rock-salt EuSe (Fm-3m): calculated and measured properties

Volume. Calculations give 25.59 Å³/atom with LDA, 28.35 Å³/atom with r2SCAN+D4, 29.98 Å³/atom with PBE0, 26.92 Å³/atom with revPBE+D3, 28.16 Å³/atom with optB88-vdW, 27.61 Å³/atom with rev-vdW-DF2, 29.98 Å³/atom with HSE06, 30.6 Å³/atom with BLYP, 28.5 Å³/atom with r2SCAN, 27.03 Å³/atom with vdW-DF-cx, 28.5 Å³/atom with PBE, 27.14 Å³/atom with PBE+D3, 28.45 Å³/atom with r2SCAN+rVV10, at 300 K with vibrations and 26.5 Å³/atom with PBEsol. Experiment gives 29.66 Å³/atom (diffraction).

Formation energy. Calculations give -2.086 eV/atom with PBEsol, -2.377 eV/atom with r2SCANh, -2.262 eV/atom with PBE0, -2.097 eV/atom with vdW-DF2, -2.243 eV/atom with HSE06, -2.353 eV/atom with r2SCAN+rVV10, -2.049 eV/atom with rVV10, -2.314 eV/atom with B3LYP, -2.102 eV/atom with vdW-DF3-opt2, -2.054 eV/atom with BEEF-vdW, -2.046 eV/atom with PBE, -2.126 eV/atom with LDA, -2.331 eV/atom with r2SCAN and -2.438 eV/atom with r2SCAN0. In the lab it is -392.4 kJ/mol, or -2.033 eV/atom (formation enthalpy, rock-salt, 298 K) and -392.5 kJ/mol, or -2.034 eV/atom (formation enthalpy).

Cohesive energy. Calculations give 4.69 eV/atom with r2SCAN, 4.9 eV/atom with r2SCAN+rVV10 and 4.33 eV/atom with PBE. Measurements give 861.8 kJ/mol, or 4.466 eV per atom (atomisation enthalpy at 298.15 K, weighted average of three measurements, Knudsen effusion mass spectrometry).

Bulk modulus. Calculations give 49.1 GPa with HSE06+D3, 48.3 GPa with rev-vdW-DF2, 43.4 GPa with PBE, 44 GPa with PBE0, 41 GPa with B3LYP, 57.5 GPa with LDA, 39 GPa with revPBE, 39.9 GPa with PET-OMat, Reuss's bound at 300 K, on a structure that the potential relaxed and DFT didn't, 46.4 GPa with r2SCAN, 49.5 GPa with r2SCAN+rVV10, 43.6 GPa with HSE06, 50.8 GPa with PBEsol, 47.7 GPa with optB88-vdW and 48.3 GPa with rVV10. Measurements give 52 GPa (298 K), 48 GPa (cubic) and 53 GPa (cubic).

Lattice constant a. Calculations give 6.216 Å with LAK, 5.986 Å with AM05, 6.213 Å with HSE06, 6.097 Å with PBE, 6.256 Å with BLYP, 5.963 Å with PBEsol, 6.218 Å with BEEF-vdW, 6.038 Å with optB86b-vdW, 6.109 Å with r2SCAN, 6.215 Å with RPBE, 6.098 Å with r2SCAN+D4, 5.893 Å with LDA, 6.213 Å with PBE0 and 6.045 Å with rev-vdW-DF2. In the lab it is 6.17 Å (rock-salt).

C12. Calculations give 12.7 GPa with HSE06, 11.1 GPa with r2SCANh, 8.3 GPa with r2SCAN+rVV10, 8.6 GPa with r2SCAN+D4, 9.3 GPa with r2SCAN, 9.7 GPa with rVV10, 8.6 GPa with PBE, 11.1 GPa with vdW-DF2, 8.1 GPa with HSE06+D3, 11.6 GPa with HSEsol, 6.9 GPa with PBEsol, 6.7 GPa with vdW-DF3-opt2, 6.9 GPa with LDA and 12.9 GPa with PBE0. Measurements give 12 GPa (cubic, 77 K).